First-principles data

Within r2SCAN, CdGa4S7 (No. 5) is found to have a ΔH_f of -0.82 eV/atom.

O3SiV (No. 148) was studied in r2SCAN+U, where its atomic volume equals 9.2 Å³ per atom.

Within r2SCAN, IrNbOsZn (No. 216) is found to have a net spin moment of 0.00 μ_B/atom.

The (210) facet of CsCl-type ruthenium monoaluminide was studied in r2SCAN, where its work function Φ equals 4.33 eV.

Within r2SCAN, Ir4SiTe7 (No. 146) is found to have a net spin moment of 0.00 μ_B/atom.

Within HSE06, Ag2Ga2SeTe3 (No. 5) is found to have a computed band-gap energy of 1.26 eV.

copper monoiodide (CuI) (No. 63) was studied in HSE06, where its computed band-gap energy equals 2.94 eV. Measurements on CuI (F-43m) find a band gap of 3.12 eV.

Within r2SCAN+rVV10, CdF6Mg3O2 (No. 148) is found to have a density ρ of 4.32 g/cc, a decomposition energy (negative if stable) of 191 meV atom⁻¹ and a cohesive energy E_c of 4.41 eV/atom.

The (01-15) surface of Zr5Ta4C5N4 (R-3m) was studied in r2SCAN, where its surface energy per unit area equals 2.33 J m-2.

Within r2SCAN, LaTaNi2Si2 (P63/mmc) is found to have a ΔH_f of -0.69 eV/atom.

The (110) facet of Hg5La2Pd3 (No. 72) was studied in r2SCAN, where its surface energy per unit area equals 0.70 J m-2.

CrGa2Pt4 (No. 2) was studied in r2SCAN, where its ΔH_f equals -0.50 eV/atom.